We ran PBEsol on Ba4SeS5 (Cm) and found that its static dielectric constant is 19.6.

We ran r2SCAN on Cu2GeSTeSe (P21) (remark: doubtful: the gap is so narrow that the bands may be inverted) and found that its hole mass (harmonic mean over directions) is 0.686 m_e.

When Zn3NCl2I (Pm) is calculated with rVV10, the formation energy is -0.75 eV/atom.

When ZrRuTe (F-43m) is calculated with WC, the bulk modulus is 154 GPa.

When YCuTeS (Cm) is calculated with HSE06, the volume is 24.4 Å³/atom.

When Li2TlInI4 (P2/m) is calculated with PBEsol, the lowest optical phonon at the zone centre (negative if imaginary) is 28.53 cm⁻¹, the mean electronic relative permittivity is 5.749 and the long-wavelength refractive index (mean over directions) is 2.398.

We ran HSE06 on ZnInGaTe4 (I-4) and found that its lowest optical phonon at the zone centre (negative if imaginary) is 54.09 cm⁻¹.

When CdPtSn2O6 (Cmmm) is calculated with PBEsol, the lowest optical phonon at the zone centre (negative if imaginary) is 60.18 cm⁻¹.

When ZnCd4SSeTe3 (Cm) (on the lattice of Mg4ZnSSeTe3) is calculated with MACE-MPA-0 (machine-learned potential), the lowest optical phonon at the zone centre (negative if imaginary) is 30.66 cm⁻¹.

We ran PET-OMat-S (machine-learned potential) on BaS (R3m) and found that its volume is 33.5 Å³/atom. Experiment gives BaS (Fm-3m) a volume of 32.58 Å³/atom (diffraction).

We ran r2SCAN+D3(BJ)-ATM on ordered Rb0.5K0.5AuSe0.5S0.5 (Amm2) (remark: doubtful: it includes the strain energy of another functional's geometry) and found that its energy of mixing from RbKAu2S2 and RbKAu2Se2 in the Amm2 structure is 5.738 meV/atom.

We ran r2SCAN on marcasite-type FeSe2 (Pnnm) (at 4 GPa) and found that its volume is 16.0 Å³/atom. Experimentally, FeSe2 (Pnnm) at ambient pressure has a volume of 16.61 Å³/atom (diffraction).

We ran MACE-MPA-0 (machine-learned potential) on B1 ZrN (-1.6% equibiaxial strain in (111)) (remark: without LO-TO splitting) and found that its highest zone-center phonon is 431 cm-1.

When Pd4AuIn (C2/m) (at 9 GPa) is calculated with r2SCAN, the lowest optical phonon at the zone centre (negative if imaginary) is 105.3 cm⁻¹.

We ran HSE06 on NbAl (P213) (on the lattice of NbSn) and found that its calculated band gap is 0.00 eV.

When Pt8Pd2ZnHg (I4/mmm) (on the lattice of Pt8Ni2ZnHg) is calculated with r2SCAN, the density of states within about 0.4 eV of the Fermi level is 1.019 states/eV per atom.